Calculated properties

[HSE] VZr2CN2 [Imm2]: density of states N(E) averaged over approximately EF ± 0.2 eV = 0.375 states/eV per atom
[PBE0] Ga2Al2P3Sb [P3m1]: calculated minimum direct band gap = 1.135 eV
[GGA-PBEsol] ZrNiSb [P63mc], on the lattice of TiNiSb: phonon-limited in-plane resistivity ρab at 300 K = 139.7 uOhm cm, phonon-induced electrical resistivity in the c direction at 300 K = 20.19 uOhm cm, λe-ph = 0.278, electron mean free path λ (300 K) = 5.982 nm
[SOGGA11] LaYS2 [P4/mmm]: E_f = -2.1 eV atom⁻¹
[HSE] SrSiF [R-3m]: calculated minimum direct band gap = 1.778 eV
[GFN1-xTB (tight binding)] ordered GaP0.2As0.8 [Imm2]: volume per atom = 24 Å3/atom
[mBEEF] CsNaCdS2 [I-4m2]: mh* (harmonic average over directions) = 1.262 m_0
[GFN1-xTB (tight binding)] tungstenite (WS2) [P63/mmc], uniaxial strain ε = -1% along [1-100] (remark: doubtful: it relaxed to a cell whose proportions differ from the given one's by over 8%): volume per atom = 17 Å3/atom [experiment: unstrained WS2 (P63/mmc): volume 17.68 Å³/atom (diffraction)]
[HSE] Ti3Ir [Fm-3m] (remark: doubtful: the cells may be in different spin or electronic states, so their differences needn't come from the stated change): E_f = -0.5 eV atom⁻¹
[r²SCAN] Mg3Cd3Se2Te4 [P3m1], +1% biaxial strain in the (0001) plane (remark: without LO-TO splitting): highest-frequency Γ mode without LO–TO splitting = 299 cm-1
[r²SCAN] Ba3CaSbTe2Cl [Immm]: calculated bandgap = 0.9 eV
[EV93] Li2PdH4 [I4/mmm]: electron effective mass = 0.39 m_0
[HSE] Ta3NbHf2C6 [P3m1]: density of states N(E) averaged over approximately EF ± 0.4 eV = 0.234 states/eV per atom
[SevenNet-0+D3(BJ) (machine-learned potential)] LaHfSbO6 [P312]: second-order elastic constant C44 = 55.69 GPa, ν_VRH = 0.323, longitudinal sound velocity vl (polycrystalline) = 5.417 km s⁻¹, transverse sound velocity vt of the polycrystalline aggregate = 2.768 km s⁻¹, Debye temperature from elastic constants = 379.8 K
[HSE] MgRh2NiC [P4/mmm] (remark: without LO-TO splitting): highest-frequency Γ mode without LO–TO splitting = 482 cm-1
[GGA-PBEsol] Rh5Ni [P4/mmm], uniaxial strain ε = -1% along [001]: lowest Γ-point phonon frequency excluding acoustic modes (imaginary reported as negative) = 103.6 cm-1